Simulation summary

Yb2SeS (P4/mmm); r2SCAN meta-GGA; highest Γ-point phonon frequency of the simulation cell 231.2 cm⁻¹; mixing enthalpy with respect to Fm$\bar{3}$m YbSe and Fm$\bar{3}$m YbS 21.64 meV per atom
RuNi3 (Pmmn); SevenNet-l3i5 (machine-learned potential); cell volume per atom 11.5 Å³/atom
β-FeB(001) slab, film thickness 5.9 Å; r2SCAN meta-GGA; DOS within ~0.2 eV of E$_{F}$ 0.391 states/eV per atom; spin polarisation in the vicinity of the Fermi level -18.35 %; maximum site-projected spin moment 2.543 μB
Sc3Al2N5 (C2/m); DFT (PBEsol); E$_{form}$ -1.69 eV atom⁻¹
3C-SiC(110) slab (F$\bar{4}$3m), H-terminated 10.8 Å slab; r2SCAN meta-GGA (remark: doubtful: it includes the strain energy of another functional's geometry); surface energy referenced to the bulk and molecular H$_{2}$ -0.067 J m⁻²
Bi2Se3, neutral Se vacancy (3-fold site) in a sheet, 35-atom cell; DFT (PBE); theoretical maximum bandgap in the neighbourhood of the Fermi energy 0.520 eV; theoretical E$_{gap}$ (HOMO-LUMO) 0.494 eV
HfZrCN (P4/mmm), neutral Zr vacancy defect, supercell size: 32 atoms; DFT (PBEsol); mean outward NN displacement Δr around the defect 0.091 Å; maximum displacement of a host atom from its unrelaxed position 0.096 Å
zinc-blende CdSe (F$\bar{4}$3m); bond-order (force field); bulk modulus 53 GPa; vs measured: CdSe (P63mc): bulk modulus 53 GPa
As$_{2}$Se$_{3}$, neutral Se antisite on the As site in a sheet, supercell size: 30 atoms; DFT (PBEsol); total magnetic moment per cell 1 μB; maximum site-projected spin moment 0.224 μB
AlN(10$\bar{1}$0) slab, film thickness 5.4 Å; DFT (PBEsol); surface energy 2.16 J m⁻²
MgCdZn$_{3}$S$_{5}$ (R3m); PET-OMat-S (machine-learned potential); E$_{form}$ -0.88 eV atom⁻¹
CdGa2S4 (Ama2); r2SCAN meta-GGA; cell volume per atom 22.9 Å³/atom; vs measured: CdGa2S4 (I-4): volume 22.37 Å³/atom (diffraction)